Within HSE, orthorhombic ZnY [Cmcm] (lattice parameters set to YAl values) (remark: doubtful: it relaxed to a cell whose proportions differ from the given one's by over 8%) is found to have a lowest q = 0 optical phonon frequency ν$_{opt}$ (minus sign if imaginary) of 94.76 cm^-1.

Within r²SCAN, trigonal Pb$_2$SnSSe$_2$ [P-3m1] is found to have an average volume per atom of 27.8 Å³/atom.

Within PET-OMAD-S (machine-learned potential), hexagonal ScHf$_2$N [P6$_3$/mmc] (under uniaxial strain of +1.2% in the [11-20] direction) is found to have an average volume per atom of 17.3 Å³/atom.

monoclinic ordered Na$_{1.75}$Li$_{0.25}$S [Pm] was studied in r²SCAN, where its average volume per atom equals 20.2 Å³/atom.

Ti4HfC4 [I4/m] was studied in MACE-MPA-0 (machine-learned potential) (remark: without LO-TO splitting), where its ω$_{max}$(Γ) equals 645 cm^-1.

InBi [P4/nmm] was studied in vdW-DF3-opt1, where its average volume per atom equals 29.7 Å³/atom. In the lab, it shows a volume of 29.88 Å³/atom (diffraction).

Within RPA@r2SCAN, ZnSnTeO6 [P312] is found to have a heat of formation of -1.47 eV/atom.

Within PBE0, triclinic CaBr$_4$ [P-1] is found to have a calculated E$_g$ of 3.70 eV.

Within PET-OMAD-S (machine-learned potential), Ta2HfW5 [Pmm2] is found to have a K$_0$ of 237 GPa.

Within HSE03, rhombohedral Au$_2$MgBa [R-3m] is found to have a calculated E$_g$ of 0.00 eV.

antiperovskite Sc$_3$BIn [Pm-3m] was studied in GGA-PBEsol, where its average volume per atom equals 20.0 Å³/atom. When Sc3BIn (Pm-3m) is measured, the volume is 18.96 Å³/atom (diffraction).

Within r²SCAN, orthorhombic AlZn$_2$SrSi [Imm2] (lattice parameters set to CaZn$_2$AlSi values) is found to have an intrinsic resistivity at 300 K of 12.2 micro-ohm cm.

cubic NbAlPbSrO$_6$ [F-43m] was studied in GGA-PBEsol, where its K$_0$ equals 183 GPa.

cubic Ni$_4$RhW [F-43m] was studied in HISS, where its average volume per atom equals 11.3 Å³/atom.

tetragonal BiSc$_4$Sb$_3$S$_4$ [I4mm] was studied in GGA-PBEsol, where its lowest q = 0 optical phonon frequency ν$_{opt}$ (minus sign if imaginary) equals 44.55 cm^-1.

monoclinic Li$_2$PtO$_3$ (lithium platinate) [C2/m] (under uniaxial strain of +2.25% in the [100] direction, other dimensions fixed) was studied in B3LYP, where its calculated E$_g$ equals 3.97 eV. As measured, unstrained Li2PtO3 (C2/m) has a band gap of 2.3 eV (UV-visible reflectance).